Computed values

Formula, Symmetry, Case, Theory, Remark, Result, expt.
Cd3Mg3S2Se4, P-3m1, -, HSE06, -, calculated minimum vertical band gap 1.765 eV; reciprocal of the direction-averaged inverse hole effective mass 0.535 m0, -
Cd3ZnMg2Se4Te2, P1, -, PBEsol, -, average distance d_avg from Cd to the 4 nearest atoms 2.689 Å, -
hexagonal La2O3, -, uniaxial strain ε = +1.5% along [11-20], PET-OMAD-S (machine-learned potential), doubtful: it relaxed to a cell whose proportions differ from the given one's by over 8%, mean atomic volume 15.9 Å³ per atom, unstrained La2O3 (Ia-3): volume = 18.62 Å³/atom (diffraction)
Ru2ZrSc, P4/mmm, -, HSE06, -, θD from elastic constants 429.3 K, -
SrP4, P21/c, -, HISS, -, calculated bandgap energy 1.14 eV, -
HgSbP, Cm, uniaxial strain ε = +1.6% along [010], rVV10, -, DOS within ~0.2 eV of EF 0.143 states/eV per atom; E_strained − E_unstrained 0.920 meV atom⁻¹; tension-positive uniaxial stress 0.572 GPa, -
CuAgPt, I4mm, -, PBEsol, without LO-TO splitting, top zone-centre optical mode 221 cm⁻¹, -
ZnNaSeH, R-3m, under biaxial strain of +0.75% in the (11-20) plane, rev-vdW-DF2, -, calculated minimum vertical band gap 1.959 eV, -
cubic TaKO3, -, -, revTPSS, -, mean atomic volume 12.9 Å³ per atom, "volume = 12.69 Å³/atom (298 K, diffraction)"
AgLi4NI2, Immm, -, rev-vdW-DF2, -, mean atomic volume 21.5 Å³ per atom, -
Al2Sr3O6, I4/mmm, -, TM, -, reciprocal of the direction-averaged inverse hole effective mass 1.086 m0, -
InGaB2N4, Amm2, -, PBEsol, -, polycrystalline transverse sound velocity 4.539 km/s; θD from elastic constants 718.5 K, -
ZrSb2, I4/mcm, -, r2SCAN, doubtful, resistivity ρ at 300 K 56.9 micro-ohm cm, -
InCs2P, Amm2, -, r2SCAN, -, mean atomic volume 42.1 Å³ per atom, -
Al2AsSb, R3m, -, r2SCAN, doubtful, conduction-band effective mass 0.14 m0, -
SnIn2SrO6, R3, lattice fixed to that of CaIn2SnO6, v2-sregTM, -, calculated bandgap energy 1.93 eV, -